How well do first-principles methods describe RbC10 (Im-3)?

Density: calculated: r2SCAN meta-GGA 2.64 g/cm³ | expt.: 2.66 g/cm³ (bcc, powder, X-ray Rietveld refinement)
Electronic dielectric constant: calculated: r²SCAN shifted to the HSE06 gap 13.7 | expt.: 7.1 (low-frequency limit of electronic response from energy loss function, EELS)
Volume: calculated: r2SCAN meta-GGA 11.77 Å³/atom | expt.: 11.64 Å³/atom (diffraction)